Computed values

ScNi4Au in F-43m | DFT (r2SCAN) (remark: the magnetic order is undecided) | largest atomic magnetic moment 0.38 μB | magnetic polarization J 0.19 T | absolute spin polarisation at the Fermi level 61 % | E(lowest non-FM order) − E(FM) 2 meV per magnetic atom
alpha-MnMoO4 | r²SCAN+U | largest atomic magnetic moment 4.16 μB | magnetic polarization J 0.00 T | E(lowest non-FM order) − E(FM) -4 meV per magnetic atom
Nd2NiMnO6 in P21/c | r²SCAN+U (remark: 4f moments left out) | largest atomic magnetic moment 2.73 μB | magnetic polarization J 0.51 T | E(lowest non-FM order) − E(FM) 26 meV per magnetic atom
TlCr3S5 in C2/m | DFT (r2SCAN) (remark: the magnetic order is undecided) | largest atomic magnetic moment 2.75 μB | magnetic polarization J 0.00 T | E(lowest non-FM order) − E(FM) -16 meV per magnetic atom
Y6FeSb2 in P-62m | DFT (r2SCAN) | largest atomic magnetic moment 2.76 μB | magnetic polarization J 0.03 T | absolute spin polarisation at the Fermi level 4 % | E(lowest non-FM order) − E(FM) 55 meV per magnetic atom
Ba2CuF6 in Cmce | r²SCAN+U+rVV10 (remark: the magnetic order is undecided) | largest atomic magnetic moment 0.79 μB | magnetic polarization J 0.09 T | E(lowest non-FM order) − E(FM) 0.0 meV per magnetic atom
GdNi4Si in Cmmm | DFT (r2SCAN) (remark: the magnetic order is undecided) | largest atomic magnetic moment 7.02 μB | magnetic polarization J 1.03 T | absolute spin polarisation at the Fermi level 4 % | E(lowest non-FM order) − E(FM) 1 meV per magnetic atom; vs measured: saturation moment per atom = 1.2 μB (powder, 5 K, magnetisation in 50 kOe)
Li4Ni5O10 in P-1 | DFT (r2SCAN) | largest atomic magnetic moment 1.61 μB | magnetic polarization J 0.00 T | E(lowest non-FM order) − E(FM) -5 meV per magnetic atom
MnZnGe in Cmcm | DFT (r2SCAN) | largest atomic magnetic moment 3.77 μB | magnetic polarization J 0.00 T | absolute spin polarisation at the Fermi level 0.00 % | E(lowest non-FM order) − E(FM) -37 meV per magnetic atom
V5Ge3B in P63/mcm | DFT (r2SCAN) | largest atomic magnetic moment 0.69 μB | magnetic polarization J 0.00 T | absolute spin polarisation at the Fermi level 0.00 % | E(lowest non-FM order) − E(FM) -4 meV per magnetic atom
MnCo3Si4 in R3 | DFT (r2SCAN) | largest atomic magnetic moment 0.60 μB | magnetic polarization J 0.27 T | absolute spin polarisation at the Fermi level 40 % | E(lowest non-FM order) − E(FM) 27 meV per magnetic atom
Cr23C6-type Fe23B6 | DFT (r2SCAN) | largest atomic magnetic moment 3.08 μB | magnetic polarization J 2.21 T | absolute spin polarisation at the Fermi level 37 % | E(lowest non-FM order) − E(FM) 51 meV per magnetic atom; vs measured: saturation magnetisation = 1.7 T (298 K)
CaCo2H6 in Pmma | DFT (r2SCAN) | largest atomic magnetic moment 1.36 μB | magnetic polarization J 0.00 T | absolute spin polarisation at the Fermi level 0.00 % | E(lowest non-FM order) − E(FM) -10 meV per magnetic atom
Mn5Ge3 in P63/mcm | DFT (r2SCAN) | largest atomic magnetic moment 3.47 μB | magnetic polarization J 1.60 T | absolute spin polarisation at the Fermi level 10 % | E(lowest non-FM order) − E(FM) 13 meV per magnetic atom; vs measured: ordered moment = 3.32 μB (for Mn, roughly, the larger of two Mn sites, at 5 K, by neutron diffraction, on a powder), saturation magnetisation = 1.24 T
MnPd2As in Fm-3m | DFT (r2SCAN) | largest atomic magnetic moment 4.18 μB | magnetic polarization J 0.84 T | absolute spin polarisation at the Fermi level 5 % | E(lowest non-FM order) − E(FM) 41 meV per magnetic atom
ordered FeGa0.25Al0.75 in Pmmm | DFT (r2SCAN) | largest atomic magnetic moment 2.51 μB | magnetic polarization J 0.00 T | absolute spin polarisation at the Fermi level 0.00 %
GeV4Te4S4 in F-43m | DFT (r2SCAN) | largest atomic magnetic moment 1.40 μB | magnetic polarization J 0.00 T | E(lowest non-FM order) − E(FM) -41 meV per magnetic atom
Mn2Pd4InSb in R-3m | DFT (r2SCAN) | largest atomic magnetic moment 4.22 μB | magnetic polarization J 0.79 T | absolute spin polarisation at the Fermi level 18 % | E(lowest non-FM order) − E(FM) 25 meV per magnetic atom
double perovskite Sr2CuTeO6 | r²SCAN+U+rVV10 | largest atomic magnetic moment 0.73 μB | magnetic polarization J 0.00 T | E(lowest non-FM order) − E(FM) -4 meV per magnetic atom; vs measured: ordered moment = 0.69 μB (for Cu, at 1.5 K, by neutron diffraction)
Fe3Co4Ge in P4/mmm | DFT (r2SCAN) | largest atomic magnetic moment 3.15 μB | magnetic polarization J 1.99 T | absolute spin polarisation at the Fermi level 28 % | E(lowest non-FM order) − E(FM) 191 meV per magnetic atom
Zr2Mn3Ni in R-3m | DFT (r2SCAN) | largest atomic magnetic moment 3.23 μB | magnetic polarization J 0.90 T | absolute spin polarisation at the Fermi level 14 % | E(lowest non-FM order) − E(FM) 37 meV per magnetic atom
Mn2Fe3Al3 in Cm | DFT (r2SCAN) | largest atomic magnetic moment 3.37 μB | magnetic polarization J 0.00 T | absolute spin polarisation at the Fermi level 0.00 % | E(lowest non-FM order) − E(FM) -45 meV per magnetic atom
Na4RhO4 in I4/m | DFT (r2SCAN) | largest atomic magnetic moment 1.33 μB | magnetic polarization J 0.00 T | E(lowest non-FM order) − E(FM) -9 meV per magnetic atom
Ti2FeRu3Rh2B2 in P2/m | DFT (r2SCAN) | largest atomic magnetic moment 3.32 μB | magnetic polarization J 0.03 T | absolute spin polarisation at the Fermi level 6 % | E(lowest non-FM order) − E(FM) -26 meV per magnetic atom; vs measured: Ti2FeRu3Rh2B2 (P4/mbm): saturation moment per atom = 0.17 μB (5 K, at 7 T)
double perovskite Ba2MnWO6 in Fm-3m | DFT (r2SCAN) | largest atomic magnetic moment 4.18 μB | magnetic polarization J 0.00 T | E(lowest non-FM order) − E(FM) -16 meV per magnetic atom; vs measured: ordered moment = 4.5 μB (cubic double perovskite, for Mn, 2 K, neutron powder diffraction)
Bi2Fe4O9 in Pbam | r²SCAN+U | largest atomic magnetic moment 3.95 μB | magnetic polarization J 0.00 T | E(lowest non-FM order) − E(FM) -190.9 meV per magnetic atom; vs measured: ordered moment = 3.52 μB (single crystal, for Fe, 15 K, single-crystal neutron diffraction)
NdMnSi in P4/nmm | DFT (r2SCAN) (remark: 4f moments left out) | largest atomic magnetic moment 3.58 μB | magnetic polarization J 0.00 T | absolute spin polarisation at the Fermi level 0.00 % | E(lowest non-FM order) − E(FM) -115 meV per magnetic atom; vs measured: NdMnSi (Pmmn): ordered moment = 2.97 μB (for Mn, 2 K, neutron powder diffraction)
γ-Ti3O5 | r²SCAN+U (remark: the magnetic order is undecided) | largest atomic magnetic moment 0.61 μB | magnetic polarization J 0.27 T | E(lowest non-FM order) − E(FM) 1 meV per magnetic atom
Y6SbP4 in Cmcm | DFT (r2SCAN) (remark: the magnetic order is undecided) | largest atomic magnetic moment 0.07 μB | magnetic polarization J 0.03 T | absolute spin polarisation at the Fermi level 20 %
Ta3Cr3N in Fd-3m | DFT (r2SCAN) | largest atomic magnetic moment 0.78 μB | magnetic polarization J 0.09 T | absolute spin polarisation at the Fermi level 54 %
BaRu2O6 in P-31m | DFT (r2SCAN) | largest atomic magnetic moment 1.39 μB | magnetic polarization J 0.00 T | E(lowest non-FM order) − E(FM) -249 meV per magnetic atom
Fe8Ir in I4/mmm | DFT (r2SCAN) | largest atomic magnetic moment 2.88 μB | magnetic polarization J 2.39 T | absolute spin polarisation at the Fermi level 53 % | E(lowest non-FM order) − E(FM) 262 meV per magnetic atom